Cs<sub>2</sub>TlF<sub>5</sub> in P4/mmm | HSE | calculated E<sub>g</sub> (direct): 5.13 eV | ρ<sub>calc</sub>: 4.62 g/cc | energy relative to the most stable decomposition products: -5 meV per atom
B<sub>2</sub>CN<sub>2</sub> in Pm | r²SCAN+rVV10 | average volume per atom: 8.8 Å3/atom
AgAu<sub>2</sub>SI in P4/nmm | r²SCAN+rVV10 | net spin moment: 0.00 μB per atom
rock-salt CaS | r²SCAN | average volume per atom: 23.1 Å3/atom; vs lab value: volume 23.03 Å³/atom (diffraction)